[SCAN] AuPdV (#47), +1% axial strain in the [001] direction: theoretical band gap = 0.00 eV
[DFT-LDA] Pt8Mg (#139): theoretical band gap = 0.00 eV
[GGA-PBEsol] AlInN2 (#164): theoretical band gap = 1.10 eV; vs observed: Al0.5In0.5N (alloy, wurtzite, P63mc): optical gap = 2.56 eV (film, sputtered on sapphire, degenerate n-type 10^20-10^21 cm-3, Burstein-Moss shifted)
[HSE] Al4IrRh3 (#123): theoretical band gap = 0.00 eV
[DFT-LDA] titanium diselenide (#186), (0001) in-plane biaxial strain of +0.8%: theoretical band gap = 0.00 eV; vs observed: unstrained TiSe2 (1T, normal state (1x1x1), P-3m1): band gap = 0.07 eV (300 K, earlier equilibrium experiments)
[B3LYP] BiSbSeTe2 (C2): theoretical band gap = 0.90 eV
[HSE] wolframite-type indium tantalate, (010) in-plane biaxial strain of +1%: theoretical band gap = 5.18 eV
[r²SCAN] A15 AlMo3 (#223), (111) plane strained biaxially by +2.25%, remaining dimensions unchanged: theoretical band gap = 0.00 eV; vs observed: unstrained AlMo3 (A15, Pm-3n): band gap = 0 eV (a metal, no gap)
[GW (G₀W₀@HSE06)] HfIn2SiO7 (#8): theoretical band gap = 5.24 eV
[OFR2] Sc2Se (#164): theoretical band gap = 0.00 eV
[HSE] CaInSi (P63/mmc), at 2 GPa: theoretical band gap = 0.00 eV
[r2SCAN0] Be2SrCs2F8 (#166): theoretical band gap = 10.33 eV